Calculated properties

formula	space group	system	method	remark	highest optical phonon frequency at Γ [cm⁻¹]	experimental value
SnS2	R-3m	lattice parameters set to ZrS2 values	optB88-vdW	without LO-TO splitting	333	unstrained SnS2 (P-3m1): highest zone-centre phonon 339 cm⁻¹ (single crystal, room-temperature far-infrared reflectivity)
Ti3Mo3AgCu	R3	-	GGA-PBEsol	without LO-TO splitting	290	-
Mg4AuAl	I422	-	EAM (force field)	doubtful: it relaxed to a cell whose proportions differ from the given one's by over 8%; without LO-TO splitting	314	-
InGaAlVAs4	Pm	+1.6% uniaxial strain parallel to [100]	r²SCAN	without LO-TO splitting	345	-
cubic Ca2Si	-	-	LDA	without LO-TO splitting	231	-
Li2SrI4	C2/m	-	r²SCAN	without LO-TO splitting	307	-
InGa3AsBi3	Amm2	-	MACE-MPA-0 (machine-learned potential)	without LO-TO splitting	202	-
RbCdInF6	P312	-	r2SCAN+D3(BJ)-ATM	without LO-TO splitting	475	-
RbLi2YCl6	R-3	+5.4% shear strain between [0001] and [1-100]	r²SCAN	without LO-TO splitting	320	-
V2In	I4/mmm	-3% biaxial strain in (001), no Poisson relaxation	HSE	without LO-TO splitting	339	-
chalcopyrite CdSnAs2	-	+3% strain along [110], no Poisson relaxation	LDA	without LO-TO splitting	218	-
NbRu3RhAl3	Amm2	-	MACE-MPA-0 (machine-learned potential)	without LO-TO splitting	301	-
SnGe9	I-4m2	-	GFN1-xTB (tight binding)	without LO-TO splitting	235	-
Ga2TeSe	P-6m2	+2.4% uniaxial strain along [11-20]	LDA	without LO-TO splitting	295	-
Zr2Si	I4/mcm	+1.6% biaxial strain in (001), no Poisson relaxation	r²SCAN	without LO-TO splitting	321	-
PbGe3Si	Imm2	-	GGA-PBEsol	without LO-TO splitting	417	-
MgCd4Se2Te3	R3m	-	vdW-DF2	without LO-TO splitting	246	-
Rb2TlGaSe6	Cm	lattice parameters set to K2TlGaSe6 values	PET-OMat-S (machine-learned potential)	without LO-TO splitting	197	-
TiAl	P63/mmc	-	PET-OMAD-S (machine-learned potential)	without LO-TO splitting	315	-
Ga5N2AsSb2	Cm	-	r²SCAN	without LO-TO splitting	591	-
Sr2GeAl7	P-4m2	-	GGA-PBEsol	without LO-TO splitting	370	-
GaPS2Se2	C2	lattice parameters set to InPS2Se2 values	r²SCAN	without LO-TO splitting	516	-
SbNbO4	Cmc21	(001) plane strained biaxially by +1.6%	r²SCAN	without LO-TO splitting	873	-
Cu3O	P-31m	pressurized to 12 GPa	GGA-PBEsol	without LO-TO splitting	482	-